Calculated properties

Ru-Cu-Co-Al compound RuCuCo2Al4 (I4/mmm) by r2SCAN meta-GGA => formation energy -0.53 eV atom⁻¹
rock-salt LaN (Fm-3m) by DFT (PBEsol) => mean atomic volume 18.1 A^3/atom [measured: volume 18.50 Å³/atom (diffraction)]